{"compound": "intermetallic ScNbNi2", "space_group": "Pm, no. 6", "method": "MACE-MPA-0 (machine-learned potential)", "bulk modulus [GPa]": 133}
{"compound": "scandium indium aluminum oxide ScInAl2O6", "space_group": "R3, no. 146", "method": "MACE-MPA-0 (machine-learned potential)", "bulk modulus [GPa]": 170}
{"compound": "spinel ZnIn2O4", "space_group": "Fd-3m, no. 227", "method": "DFT (PBE)", "remark": "doubtful", "bulk modulus [GPa]": 135}
{"compound": "chromium niobium oxide CrNbO4", "space_group": "Cmmm, no. 65", "method": "MACE-MPA-0 (machine-learned potential)", "bulk modulus [GPa]": 210, "measured": "CrNbO4 (alloy, P42/mnm): bulk modulus 180 GPa"}
{"compound": "pyrite-type CdSe2", "space_group": "Pa-3", "method": "DFT (PBEsol)", "bulk modulus [GPa]": 58}
{"compound": "ordered Ta0.25Nb0.75N", "space_group": "P3m1, no. 156", "method": "PET-OMAD-S (machine-learned potential)", "bulk modulus [GPa]": 304}
{"compound": "iron silicide FeSi", "space_group": "P213, no. 198", "system": "on the lattice of OsSi", "method": "PET-OMat-S (machine-learned potential)", "bulk modulus [GPa]": 24, "measured": "unstrained FeSi (B20, P213): bulk modulus 172 GPa (powder, X-ray diffraction in multianvil apparatus)"}
{"compound": "intermetallic MoCoAl2", "space_group": "P4/mmm, no. 123", "method": "MACE-MPA-0 (machine-learned potential)", "bulk modulus [GPa]": 172}
{"compound": "intermetallic InBi", "space_group": "P4/nmm, no. 129", "method": "MACE-MPA-0 (machine-learned potential)", "bulk modulus [GPa]": 21}
{"compound": "intermetallic LiRhIn2", "space_group": "Fm-3m, no. 225", "method": "DFT-LDA", "bulk modulus [GPa]": 113}
{"compound": "BAl3P2As2", "space_group": "Pmm2, no. 25", "method": "GFN1-xTB (tight binding)", "bulk modulus [GPa]": 84}
{"compound": "iridium palladium germanide IrPdGe", "space_group": "P-62m, no. 189", "method": "SevenNet-l3i5 (machine-learned potential)", "bulk modulus [GPa]": 179}